Calculated properties

Task: estimate the DFT-PBEsol result for strontium scandium silver sulfide (SrScAgS₃) [Cmcm].
Answer: volume per atom 20.6 Å³ per atom

Task: estimate the DFT (r2SCAN) result for lanthanum yttrium oxide (LaYO₃) [P2₁/m].
Answer: volume per atom 14.9 Å³ per atom

Q: What does hybrid DFT (HSE06) give for Cu2HgSnSe3Te [Cm] (-1.5% biaxial strain in the (010) plane)?
A: The volume per atom is 25.8 Å³ per atom.

Q: What does DFT-PBEsol give for Heusler LiPd₂Si?
A: The volume per atom is 12.7 Å³ per atom.

Task: estimate the DFT (r2SCAN) result for FrCsAgAlCl₆ [F4̄3m].
Answer: volume per atom 27.1 Å³ per atom

Q: What does DFT-PBEsol give for TaW₃Ni₂ intermetallic [Fmm2]?
A: The volume per atom is 14.2 Å³ per atom.

Q: What does DFT-PBEsol give for RbLiSnCl6 [P312] (+1.6% biaxial strain in the (0001) plane)?
A: The volume per atom is 30.0 Å³ per atom.

Task: estimate the BEEF-vdW result for FeCu2Pt [P4/mmm].
Answer: volume per atom 13.4 Å³ per atom

Measurements on Cs3As (P63cm) find a volume of 46.77 Å³/atom (293 K, diffraction).
Task: estimate the MS0 result for cesium arsenide (Cs₃As) [Fm3̄m].
Answer: volume per atom 44.4 Å³ per atom

Q: What does DFT (r2SCAN) give for beryllium magnesium zinc sulfide (BeMgZn₂S₄) [P4̄2m] (-0.5% biaxial strain in the (100) plane)?
A: The volume per atom is 18.8 Å³ per atom.

Experimentally, CuAu (P4/mmm) has a volume of 14.39 Å³/atom (diffraction).
Task: estimate the DFT-PBEsol result for CuAu intermetallic [Pmma].
Answer: volume per atom 14.2 Å³ per atom

Q: What does DFT-PBEsol give for Ta₅V intermetallic [Cmmm] (+0.75% biaxial strain in the (010) plane)?
A: The volume per atom is 17.1 Å³ per atom.

Experiment gives unstrained WP (Pnma) a volume of 14.39 Å³/atom (diffraction).
Task: estimate the PET-OMAD-S (machine-learned potential) result for MnP-type WP [Pnma] (+4.5% biaxial strain in the (001) plane).
Answer: volume per atom 15.0 Å³ per atom

Q: What does r2SCAN+SOC give for Ti₃MoRu₂ intermetallic [Cmmm]?
A: The volume per atom is 14.8 Å³ per atom.

Task: estimate the DFT (r2SCAN) result for Zn6S5Te [Cm].
Answer: volume per atom 21.0 Å³ per atom

Q: What does DFT (r2SCAN) give for ordered CsNaMg₀.₅Zn₀.₅O₂ [C2]?
A: The volume per atom is 16.6 Å³ per atom.

Q: What does HSEsol give for Sc9Hf2Zr [Immm] (-1.5% uniaxial strain along [010])?
A: The volume per atom is 23.4 Å³ per atom.

Q: What does DFT (r2SCAN) give for TaNiCoCu3 [R3m]?
A: The volume per atom is 12.1 Å³ per atom.

Q: What does SCAN+rVV10 give for iron titanium silicide (Fe₃TiSi₂) [P3̄m1]?
A: The volume per atom is 10.8 Å³ per atom.

Q: What does DFT (r2SCAN) give for Ge3Sn [R3m]?
A: The volume per atom is 25.9 Å³ per atom.

Task: estimate the hybrid DFT (HSE06) result for SnGe [Pmna].
Answer: volume per atom 28.7 Å³ per atom

Q: What does HISS give for calcium vanadium oxide (Ca₂VO₃) [Immm]?
A: The volume per atom is 12.3 Å³ per atom.

Q: What does DFT-PBEsol give for CsSiSe₃ [P1̄]?
A: The volume per atom is 31.6 Å³ per atom.

Q: What does hybrid DFT (HSE06) give for Mg2YPt2 [I4/mmm]?
A: The volume per atom is 19.9 Å³ per atom.